Calculated properties

According to WC, Ba2YTaO6 (Fm-3m) (remark: doubtful: it includes the strain energy of another functional's geometry) has a formation energy of -3.25 eV per atom.
According to LDA, rock-salt InN (Fm-3m) (-0.75% biaxial strain in the (001) plane) has a volume of 12.3 Å³ per atom. When unstrained InN (P63mc) is measured, the volume is 15.39 Å³/atom (diffraction).
At the HSE06 level, FeSi-type RuSi (P213) shows a calculated smallest direct gap of 0.849 eV. When it is measured, the band gap is 0.31 eV (activated resistivity).
At the PBE+D3(BJ) level, the strontium iodide SrI2 (Fm-3m) (-1.5% biaxial strain in the (001) plane) shows a volume of 40.7 Å³ per atom. Experimentally, unstrained SrI2 (Pbca) has a volume of 41.18 Å³/atom (diffraction).
According to PBE, the Pd-Au-Sn compound PdAu3Sn2 (C2/m) (+1.5% biaxial strain in the (001) plane) has a lattice constant a of 14.54 Å, a lattice constant b of 3.521 Å, a lattice constant c of 10.13 Å, a density of 12.20 g/cm³, a mean distance to the nearest neighbour of 2.780 Å and a shortest distance from Pd to its first shell of neighbours of 2.777 Å.
At the PET-OMat-S (machine-learned potential) level, the Li-Ce-Zn-In compound LiCe2ZnIn2 (P-6m2) shows a formation energy of -0.30 eV per atom.
According to r²SCAN, BiSbO4 (P-4m2) (at 5 GPa) has a volume of 12.3 Å³ per atom. In experiments on BiSbO4 (C2/c) at ambient pressure, the volume is 12.86 Å³/atom (293 K, diffraction).
According to PET-MAD-S 1.6 (machine-learned potential), hcp Sc (P63/mmc) (remark: without LO-TO splitting) has a highest zone-center phonon frequency of 186 cm⁻¹. Experiment gives it a highest zone-centre phonon of 230.5 cm⁻¹ (inelastic neutron scattering).